DFT results

crystal; space group; system; experiment; theory; remark; result
Y2O3; R-3c; (0001) surface, 10.0 Å film; -; DFT-PBEsol; -; "nearest-neighbor distance averaged over all atoms 2.157 Å; distance between the top and bottom atomic planes of the slab 8.561 Å; shortest nearest-neighbor distance 2.055 Å"
monoclinic ordered Sb2S0.5Se0.5Te2; C2/m; free-standing 2D crystal, 2 monolayers; -; DFT-HSE06; -; calculated minimum direct band gap 0.721 eV
orthorhombic Al4 Ta1 Ti1(010) slab; Amm2; 5.9-Å-thick slab; -; DFT-r2SCAN; -; vacuum work function 4.33 eV
Sr2CuO4; I4/mmm; (001) surface, 18.3 Å film; -; DFT-r2SCAN; -; "nearest-neighbor distance averaged over all atoms 2.094 Å; distance between the top and bottom atomic planes of the slab 16.15 Å; shortest nearest-neighbor distance 1.918 Å"
AuGa2; I4/mcm; -; -; DFT-PBEsol; doubtful: it includes the strain energy of another functional's geometry; formation energy per atom -0.13 eV atom⁻¹
monoclinic ordered HfSe1.5S0.5; Cm; free-standing 2D crystal, 2 monolayers; -; DFT-PBEsol; -; ionization energy 5.58 eV
monoclinic Cu3 Ni2; C2/m; -; -; DFT-PBE; -; "unit cell dimension a 7.946 Å; cell length b 3.583 Å; unit cell dimension c 5.627 Å; ρ 8.979 g/cm³; nearest-neighbor distance averaged over all atoms 2.511 Å; ∠(a, c) of the conventional cell 134.7 °"
Ag6AsPO8; P23; -; -; DFT-PBEsol; -; mixing energy relative to Ag3PO4 and Ag3AsO4 in the P-43n structure 2.556 meV/atom
WMoSe2S2; P3m1; -; -; PBE+D3(BJ); -; compression modulus 61 GPa
D023 titanium trialuminide(100) slab; I4/mmm; 7.8-Å-thick slab; -; DFT-r2SCAN; -; vacuum work function 4.42 eV
NbWS2Se2; Cm; sheet, 2 layers; -; rev-vdW-DF2; -; calculated band gap 0.00 eV
orthorhombic cadmium orthostannate(010) slab; -; 5.0-Å-thick slab; -; DFT-PBEsol; -; "nearest-neighbor distance averaged over all atoms 2.084 Å; distance between the top and bottom atomic planes of the slab 3.492 Å; shortest nearest-neighbor distance 2.051 Å"
tetragonal Hf1 O8 Si2 Sn1; I-4m2; -; -; MS2; -; "calculated maximum gap around the Fermi energy 3.335 eV; calculated energy gap between occupied and unoccupied states 3.335 eV"
orthorhombic Cu5 Mg3; Amm2; -; -; DFT-PBEsol; -; calculated band gap 0.00 eV
orthorhombic Sc1 Si2 V1(010) slab; Pmc2_1; 10.1-Å-thick slab; -; DFT-PBEsol; -; γ_surf 1.99 J m-2
Au; Fm-3m; Ga substituting for Au, 6.25% Ga; -; DFT-PBE; -; "unit cell dimension a 4.151 Å; average bond length at the dopant site (12 nearest neighbors) 2.912 Å; ΔV_atom/V_atom -0.423 %"
CdPbSTe; R3m; (11-20) surface, 6.3 Å film; -; HSE06@PBE; -; CBM depth below vacuum 2.95 eV
ordered Al0.5Ga0.5Te; -; free-standing 2D crystal; -; DFT-PBEsol; -; CBM depth below vacuum 3.61 eV
HP3-silicon disulfide; -; neutral S antisite on the Si site, 24-atom cell, Si-rich growth conditions; -; DFT-r2SCAN; -; defect formation enthalpy ΔHf 5.87 eV
monoclinic ordered Sb2Se1.5Te1.5; C2/m; -; -; DFT-r2SCAN; doubtful: it includes the strain energy of another functional's geometry; formation energy per atom -0.18 eV atom⁻¹
CdZnTe2; P3m1; (11-20) surface, 8.8 Å film; -; DFT-HSE06; -; ionization energy 5.87 eV
monoclinic N5 Nb1 Zr4; C2/m; O replacing N (next to 6 Zr), 6.67% O substitution; -; WC; doubtful: the cells may differ in a second way, such as a distortion that only some of them made, so their differences needn't come from the stated change; D(E) averaged from about 0.4 eV below to about 0.4 eV above EF 0.324 states/eV per atom
As1 Br1 Sb4 Te4; -; free-standing 2D crystal; -; DFT-PBE; -; "calculated maximum gap around the Fermi energy 0.746 eV; calculated energy gap between occupied and unoccupied states 0.746 eV"
rhombohedral Al2 N1 P1(11-20) slab; R3m; 5.2-Å-thick slab; -; DFT-HSE06; -; CBM depth below vacuum 4.08 eV
trigonal Sb6 Se1 Te5; P3m1; -; -; PBE+D4; -; average volume per atom 30.3 A^3/atom
trigonal Al1 Ga5 Sb6; P3m1; neutral Sb monovacancy (site 1 of 6), 36 atoms per supercell, pure elements as reference; -; r2SCAN+rVV10; doubtful: it includes the strain energy of another functional's geometry; defect formation enthalpy ΔHf 3.52 eV
alpha-silicon nitride; -; -; formation enthalpy = -828.7 kJ/mol (powder, 298.15 K, fluorine combustion calorimetry); PBE+D3(BJ); doubtful: it includes the strain energy of another functional's geometry; formation energy per atom -1.21 eV atom⁻¹
tetragonal ordered BaZr0.5Ti0.5O3; P4mm; Cl replacing O (next to 2 Zr), on 1 of 24 sublattice sites; -; DFT-PBE; -; "unit cell dimension a 5.787 Å; unit cell dimension c 4.470 Å; average bond length at the dopant site (2 nearest neighbors) 2.488 Å; ΔV_atom/V_atom 4.783 %"
orthorhombic ordered W0.25Mo0.75S2; Pmm2; Ta replacing Mo (site 3 of 3), on 1 of 6 sublattice sites; -; DFT-PBE; doubtful: it includes the strain energy of another functional's geometry; ΔE_sub -0.70 eV
tetragonal B1 Li1 O4 Si1; I-4; Ni replacing B, on 1 of 5 sublattice sites; -; PBE0; -; "calculated energy gap between occupied and unoccupied states 4.387 eV; M_tot per cell 3 Bohr magnetons; largest local magnetic moment (spin contribution) 2.068 Bohr magnetons"
rocksalt aluminum nitride; -; -; AlN (P63mc): volume = 10.43 Å³/atom (diffraction); DFT-PBE; -; average volume per atom 8.4 A^3/atom
rhombohedral potassium chromium disulfide; R-3m; -; -; PW91; doubtful: it includes the strain energy of another functional's geometry; formation energy per atom -0.99 eV atom⁻¹